formula	symmetry	system	functional	remark	result	lab value
trigonal BaBeSbH	P3m1	on the lattice of SrBeSbH	DFT (PBEsol)	-	calculated bandgap energy 1.31 eV	-
tetragonal MgCuGa	I4mm	-	DFT-LDA	-	cell volume per atom 14.9 A^3/atom	-
BAl2P2As	P3m1	-	DFT (PBEsol)	doubtful	average electron effective mass 0.33 m_e	-
cubic CsGaH$_{4}$	F$\bar{4}$3m	-	r2SCAN meta-GGA	-	cell volume per atom 20.5 A^3/atom	-
trigonal InAl$_{2}$As$_{2}$Bi	P3m1	-	DFT (PBEsol)	-	cell volume per atom 27.5 A^3/atom	-
HfTiAu	P4/nmm	-	MACE-MPA-0 (machine-learned potential)	without LO-TO splitting	top zone-centre optical mode 264 1/cm	-
trigonal Ti$_{3}$S$_{2}$Se$_{4}$	P$\bar{3}$m1	-	r2SCAN+rVV10	-	crystal density 4.581 g/cc; mean distance to the closest neighbouring atom 2.506 angstrom; lattice parameter a 3.494 angstrom; c lattice constant 17.95 angstrom; average distance from the Ti site to its 6 nearest neighbors 2.506 angstrom	-
RhAl	P4/mmm	on the lattice of AgAl	DFT (PBEsol)	-	density of states N(E) averaged over approximately E$_{F}$ ± 0.2 eV 0.591 states/eV per atom; average v$_{F}$ 5.616 10⁵ m/s; Drude ħω_p (rms average over x, y and z) 6.384 eV; bare in-plane plasma frequency ω$_{p}$,ab 5.556 eV; ω$_{p}$ ∥ c 7.779 eV; (ρλ)_avg over directions 8.746 10⁻¹⁶ Ω m²	-
rhombohedral MgRhF$_{6}$	R$\bar{3}$	-	r2SCAN+SOC	-	calculated bandgap energy 0.29 eV	-
Ru3Ni2Al5	P2/m	-	DFT (PBEsol)	-	θ$_{D}$ from elastic constants 572.6 K	-
soda niter (NaNO$_{3}$)	-	-	r2SCAN meta-GGA	-	cell volume per atom 12.2 A^3/atom	volume 12.28 Å³/atom (diffraction)
monoclinic Y$_{2}$CrN	C2/m	-	DFT (PBEsol)	-	magnetic moment per atom 0.80 Bohr magnetons per atom	-
rhombohedral BaRhAg$_{2}$	R$\bar{3}$m	-	DFT (PBEsol)	-	softest optical mode frequency at q = 0 (negative if unstable) 51.07 1/cm	-
tetragonal GeP	I4mm	-	optB88-vdW	-	cell volume per atom 19.1 A^3/atom	GeP (C2/m): volume 20.75 Å³/atom (90 K, diffraction)
monoclinic TaMnS$_{4}$	P2/m	-	HSE06 hybrid DFT	-	magnetic moment per atom 0.66 Bohr magnetons per atom	-
tetragonal Li$_{2}$LuAlO$_{4}$	I$\bar{4}$2m	-	r2SCAN meta-GGA	-	cell volume per atom 10.0 A^3/atom	-